Simulation summary

Task: estimate the r2SCAN result for the (100) palladium diselenide surface (Pa-3, no. 205) (9.5 Å thick).
Answer: specific surface energy 0.3 J/m²

Q: What does SevenNet-l3i5 (machine-learned potential) give for Ag6AsPO8 (P23)?
A: The maximum zone-centre vibrational frequency of the computational cell is 898.8 1/cm and the mixing energy relative to Ag<sub>3</sub>PO<sub>4</sub> and Ag<sub>3</sub>AsO<sub>4</sub> in the P-43n structure is -0.269 meV/atom.

Task: estimate the PBE result for the (110) rock salt indium nitride surface (9.8 Å thick).
Answer: specific surface energy 1.4 J/m²

Task: estimate the MACE-MPA-0 (machine-learned potential) result for La<sub>8</sub>O<sub>4</sub>Se<sub>3</sub>S<sub>5</sub> (P1, no. 1).
Answer: speed of sound (shear waves, polycrystal) 2.332 km/s and Debye characteristic temperature from elastic data 271.2 K

Q: What does SevenNet-0 (machine-learned potential) give for magnesium on the silver site (Mg<sub>Ag</sub>) (site 2 of 2) in silver copper nitride Ag<sub>3</sub>Cu<sub>3</sub>N<sub>2</sub> (P-4m2, no. 115) (1 in every 12 substituted)?
A: The substitution energy is -1.7 eV.

As measured, AlGaO3 (alloy, R-3c) has a band gap of 6.45 eV (film, XPS energy-loss onset).
Q: What does RPBE give for the (100) beta-AlGaO<sub>3</sub> surface (5.8 Å thick)?
A: The theoretical band-gap energy is 3.4 eV.

Task: estimate the HSE06@PBE result for ordered Mg<sub>0.5</sub>Cd<sub>0.5</sub>S<sub>0.5</sub>Se<sub>0.5</sub> (P3m1, no. 156).
Answer: theoretical band-gap energy 2.5 eV

Task: estimate the RPBE result for the (11-20) ordered Mg<sub>0.5</sub>Zn<sub>0.5</sub>Se surface (R3m, no. 160) (4.0 Å thick).
Answer: EA 3.2 eV

Q: What does PBE give for the hafnium tungsten oxide Hf<sub>3</sub>WO<sub>8</sub> (Cmmm, no. 65)?
A: The volume is 12 A^3/atom.

Task: estimate the PBE+D3(BJ) result for a sheet of PbSnO2 (P4/nmm) (1 layer).
Answer: theoretical smallest direct gap 2.551 eV

Q: What does LDA give for the (11-20) face of lithium molybdenum carbide LiMoC<sub>2</sub> (R-3m, no. 166) (9.2 Å thick)?
A: The near-Fermi-level density of states (DOS, window half-width ≈ 0.2 eV) is 0.400 states/eV per atom.

Task: estimate the r2SCAN result for the (11-20) surface of HgMgTe2 (R3m) (4.6 Å film).
Answer: theoretical smallest direct gap 2.290 eV

Task: estimate the PBE result for the (11-20) WC-type molybdenum phosphide surface (4.9 Å thick).
Answer: near-Fermi-level density of states (DOS, window half-width ≈ 0.2 eV) 0.398 states/eV per atom

Task: estimate the PBEsol result for a neutral silicon-site vacancy (V<sub>Si</sub>) (site 1 of 3) in ordered Ge<sub>0.125</sub>Si<sub>0.875</sub> (R3, no. 146) (32-atom supercell).
Answer: near-Fermi-level density of states (DOS, window half-width ≈ 0.4 eV) 0.184 states/eV per atom

Task: estimate the MACE-MPA-0 (machine-learned potential) result for ordered CuGa<sub>0.5</sub>Al<sub>0.5</sub>O<sub>2</sub> (C2/m, no. 12).
Answer: volume 11 A^3/atom

Q: What does PBEsol give for the (0001) intermetallic Ni<sub>2</sub>In<sub>3</sub> surface (P-3m1, no. 164) (5.3 Å thick)?
A: The specific surface energy is 1.1 J/m².